| crystal | symmetry | observed | theory | mean atomic volume [Å3/atom] |
|---|---|---|---|---|
| orthorhombic CaGeO3 perovskite | - | volume 10.32 Å³/atom (diffraction) | r2SCANh | 10.2 |
| PbSnS2 | Cm, no. 8 | - | vdW-DF3-opt2 | 25.1 |
| Hf24(CN)CN29 | P1, no. 1 | - | r2SCANh | 10.8 |
| LiHgZn2BS5 | P1 | - | r2SCAN+rVV10 | 18.4 |